Calculated properties

As measured, unstrained TiO2 (I41/amd) has a volume of 11.35 Å³/atom (298 K, diffraction). Calculations on anatase (titanium(IV) oxide) (-1% biaxial strain in the (001) plane) with DFT-PBEsol yield an atomic volume of 11.3 Å³ per atom.
In the lab, GaTe0.5Se0.5 (alloy, monoclinic, C2/m) shows a band gap of 1.8 eV (nanostructure, photoluminescence). With WC, we obtain for hexagonal Ga2 Se1 Te1 [P6₃mc, #186] a theoretical minimum vertical band gap of 0.271 eV.
Calculations on rhombohedral NaBiSe₂ (sodium bismuth selenide) [R3̄m, #166] with SevenNet-l3i5+D3(BJ) (machine-learned potential) yield a C44 of 21.63 GPa, a Hill-averaged Poisson ratio of 0.288, an aggregate compressional wave velocity V_P of 3.208 km s⁻¹, a speed of sound (shear waves, polycrystal) of 1.751 km s⁻¹ and a θ_D^el of 196.4 K.
Calculations on monoclinic GaAl₇N₈ (gallium aluminum nitride) [Cm, #8] (at 7.5 GPa) with DFT-PBEsol yield a first-shell Al bond distance (max.) of 1.888 Å and a relative volume variation of -3.433 %.
With HSE06@PBE, we obtain for BaSrZrSnO6 [F-43m] a theoretical energy gap of 6.08 eV.
Calculations on trigonal Ca-Mg-Bi compound CaMg₂Bi₂ [P3̄m1, #164] (+3% uniaxial strain along [0001]) with DFT-r2SCAN yield a mean lateral strain ε_lat of -0.529 %.
With MACE-MPA-0 (machine-learned potential), we obtain for monoclinic Ca1 S1 Se1 [Cc, #9] a ΔE_f of -1.26 eV/atom.
With DFT (LDA), we obtain for rhombohedral Cd-Al compound CdAl [R3̄m, #166] an average DOS within approximately ±0.2 eV of the Fermi level of 0.352 states/eV per atom, a G_Hill of 16.03 GPa, a VRH Young's modulus of 44.75 GPa, an E − E(Fd3̄m) of -103.9 meV/atom, a Hill-averaged Poisson ratio of 0.396 and an aggregate compressional wave velocity V_P of 3.865 km s⁻¹.
With DFT (LDA), we obtain for orthorhombic C5 Si4 Sn1 [Imm2, #44] (+0.5% biaxial strain in the (001) plane) a theoretical minimum vertical band gap of 0.980 eV.
With WC, we obtain for orthorhombic HfZr₂MoN₄ (hafnium zirconium molybdenum nitride) [Pmm2, #25] a theoretical energy gap of 0.00 eV.
With revPBE, we obtain for tetragonal Sr₂TiRuO₆ (strontium titanium ruthenium oxide) [I4/m, #87] an average DOS within approximately ±0.2 eV of the Fermi level of 0.259 states/eV per atom, a spin polarisation near the Fermi level of -74.10 % and a largest local spin magnetic moment μ_spin of 1.248 μ_B.
In experiments on FeSe2 (Pnnm), the formation enthalpy is -109 kJ/mol, or -0.376 eV per atom (give or take 0.052, at 298 K). With PET-OMat-S (machine-learned potential), we obtain for pyrite-type iron diselenide (remark: doubtful: it includes the strain energy of another functional's geometry) a ΔE_f of -0.33 eV/atom.
With DFT-PBE, we obtain for alpha-zinc aluminum sulfide (-0.8% uniaxial strain along [110]) a harmonic average of the effective mass of holes over crystal directions of 0.625 m₀, a ΔE vs. the undeformed cell of 0.509 meV/atom and a uniaxial stress σ (positive in tension) of -0.989 GPa.
Calculations on Re2O4Cl5 [P1] (-0.75% biaxial strain in the (001) plane) with HSE06@PBE yield a largest local spin magnetic moment μ_spin of 0.677 μ_B.
Measurements on CsF (Fm-3m) at ambient pressure find a volume of 27.11 Å³/atom (diffraction). With DFT (LDA), we obtain for rock-salt caesium fluoride [Fm3̄m, #225] (at 2 GPa) an atomic volume of 23.6 Å³ per atom.
With DFT (LDA), we obtain for an isolated sheet of MoVSe₄ (molybdenum vanadium selenide) (on the lattice of MoVS4) an average DOS within approximately ±0.2 eV of the Fermi level of 0.625 states/eV per atom.